Computed values

Q: What does SevenNet-l3i5 (machine-learned potential) give for Ge1 Mg2 O4 Zn1 (P4mm, #99)?
A: The C<sub>44</sub> is 1.14 GPa.

Q: What does PBE give for Ca1 Cu1 Ge1 Se3 (P-6, #174)?
A: The lowest ω<sub>opt</sub>(Γ) (< 0 if imaginary) is -115.6 cm-1.

Task: estimate the PBEsol result for C2 Ca1 Cd1 O6 (R-3, #148) (+1% biaxial strain parallel to (10-10)).
Answer: volume per atom 12.0 Å^3/atom

Q: What does vdW-DF-cx give for antifluorite Mg2Ge (Fm-3m)?
A: The volume per atom is 22.1 Å^3/atom.

Q: What does PBEsol give for Fe2C (Pnnm)?
A: The total magnetic moment per atom is 1.01 μ_B/atom.
Experimentally, Fe2C (ε) has a saturation moment per atom of 1.15 μB.

Task: estimate the PET-OMAD-S (machine-learned potential) result for Ag1 Al3 (P6<sub>3</sub>/mmc, #194).
Answer: volume per atom 17.7 Å^3/atom

Q: What does TPSS give for Hf3 N8 Si3 (R3, #146)?
A: The calculated band gap is 2.82 eV.

Q: What does PBE give for O6 Pb2 Ru1 Sn1 (P4/mmm, #123)?
A: The lattice parameter a is 4.023 angstrom, the unit-cell parameter c is 8.250 angstrom, the volumetric mass density is 9.082 g cm⁻³ and the mean distance to the closest neighbouring atom is 2.178 angstrom.

Task: estimate the PBE result for SiO<sub>2</sub> (silica) (Imma, #74) (+0.8% biaxial strain parallel to (100)).
Answer: longest O–neighbour distance in the first coordination sphere 1.630 angstrom

Q: What does AM05 give for anti-NiAs-type niobium nitride?
A: The volume per atom is 10.6 Å^3/atom.
Measurements on it find a volume of 10.55 Å³/atom (diffraction).

Task: estimate the PET-OMAD-S (machine-learned potential) result for C (carbon) (Fd-3m, #227) (remark: without LO-TO splitting).
Answer: highest phonon wavenumber at q = 0 (without LO–TO splitting) 1272 cm-1
Experiment gives it a highest zone-centre phonon of 1332.3 cm⁻¹ (diamond, Raman).

Task: estimate the EAM (force field) result for Mo1 Ti1 (Pm-3m, #221).
Answer: volume per atom 16.4 Å^3/atom

Q: What does PET-OMAD-S (machine-learned potential) give for Al2 As1 In2 Sb3 (R3m, #160)?
A: The C<sub>44</sub> is 20.54 GPa.

Q: What does PBEsol give for Al1 Ga2 In3 Sb6 (P3m1, #156)?
A: The formation energy from the elements is -0.07 eV/atom.

Q: What does PET-MAD-S 1.6 (machine-learned potential) give for BiSbO<sub>4</sub> (bismuth antimonate) (Pnna, #52) (pressurized to 5 GPa)?
A: The volume per atom is 13.0 Å^3/atom.
Experimentally, BiSbO4 (C2/c) at ambient pressure has a volume of 12.86 Å³/atom (293 K, diffraction).

Task: estimate the PET-MAD-S 1.6 (machine-learned potential) result for Ba1 Ga8 Sr1 (C2/m, #12).
Answer: lowest ω<sub>opt</sub>(Γ) (< 0 if imaginary) 58.24 cm-1

Q: What does LAK give for Ga4Al2N5Sb (Pm)?
A: The calculated band gap is 0.00 eV.

Q: What does PBE give for As3 B1 Ga2 (P3m1, #156)?
A: The K<sub>0</sub> is 73 GPa.

Q: What does LDA give for InAl2GaS6 (R3)?
A: The volume per atom is 18.0 Å^3/atom.

Q: What does vdW-DF-cx give for Co7 Rh1 (Fmmm, #69)?
A: The formation energy from the elements is 0.05 eV/atom.

Task: estimate the PBEsol result for Al1 B1 N2 (P3m1, #156) (+3% biaxial strain in (0001), no Poisson relaxation).
Answer: calculated smallest valence-to-conduction band gap at the same k-point 4.091 eV

Q: What does PBEsol give for Hf1 O6 Si1 Zr1 (P3m1, #156)?
A: The calculated smallest valence-to-conduction band gap at the same k-point is 2.366 eV.

Q: What does PBE give for Cu1 Pd3 Sn4 (P-3m1, #164)?
A: The volumetric mass density is 8.748 g cm⁻³, the mean distance to the closest neighbouring atom is 2.735 angstrom, the lattice parameter a is 4.114 angstrom, the unit-cell parameter c is 11.11 angstrom and the mean distance between the palladium site and the 8 closest atoms is 2.771 angstrom.

Task: estimate the HSE06@PBE result for a sheet of Sn2STe (+4% biaxial strain in its plane).
Answer: ionization potential (IP) 4.59 eV